Computed values

## Li4Ge (I4/m), interstitial Li
r2SCAN results
Li binding energy (one added atom): 0.05 eV
single-Li insertion potential: 0.05 V
ΔV on adding one Li atom: 28.8 Å^3
ΔM_tot of the cell on adding one Li atom: 0.00 Bohr magnetons

## CoRh (P-6m2)
r2SCAN results
maximum on-site magnetic moment: 2.18 Bohr magnetons
saturation magnetization: 1.27 T
unsigned degree of spin polarisation at EF: 50 %
min(E_non-FM) − EFM: 62.8 meV per magnetic atom

## Ra₂LaTaO₆ (I4/m)
r²SCANh results
ΔEf: -3.33 eV atom⁻¹

## MnV4N5 (Cm)
r2SCAN results
average volume per atom: 8.6 Å3/atom

## Mo₂(SO₄)₃ (R3̄)
r2SCAN results
crystal density: 3.38 g cm⁻³
cohesive energy (E_coh): 4.71 eV atom⁻¹

## Sc₅Co₂Ge (I4/mcm)
r2SCAN results
calculated band gap: 0.00 eV

## FrAsS2 (Cc)
HSE06 results
calculated minimum vertical gap between the valence and conduction bands: 3.50 eV

## cesium strontium iodide (CsSrI₃) (P6₃/mmc)
r²SCAN+rVV10 results
net magnetic moment μ: 0.00 Bohr magnetons per atom

## CsCu₃Si₄O₁₂ (C2/m)
r2SCAN results
ΔEf: -2.19 eV atom⁻¹

## B2 AuZn (Pm-3m)
r2SCAN results
crystal density: 13.96 g cm⁻³
signed distance to the hull of all other phases (positive above): 10 meV atom⁻¹
cohesive energy (E_coh): 2.67 eV atom⁻¹
N(EF): 0.23 per eV per atom

## indium manganite (MnInO₃) (R3)
r²SCAN+U results
maximum on-site magnetic moment: 3.97 Bohr magnetons
saturation magnetization: 0.82 T
min(E_non-FM) − EFM: 37 meV per magnetic atom
measured: MnInO3 (hexagonal manganite, P63cm): ordered moment = 3.25 μB (for Mn, 1.5 K, neutron powder diffraction)

## ScTeI (Pmmn)
r²SCAN+D4 results
net magnetic moment μ: 0.00 Bohr magnetons per atom

## Sc2ZrAg (P4/mmm)
the RPA on formation and cohesion (on PBEsol's orbitals) results
RPA cohesive energy: 4.13 eV atom⁻¹

## Ba₃Hf₂GeO₉ (P3̄m1)
r2SCAN results
net magnetic moment μ: 0.00 Bohr magnetons per atom

## LiFeCrF6 (P42nm)
r²SCAN+U results
crystal density: 3.80 g cm⁻³
signed distance to the hull of all other phases (positive above): -13 meV atom⁻¹

## Ba₂NiH₅ (Pmn2₁)
a test of r²SCAN's magnetic order (no splitting calculated) results
average altermagnetic spin splitting (HSE06): 0.000 eV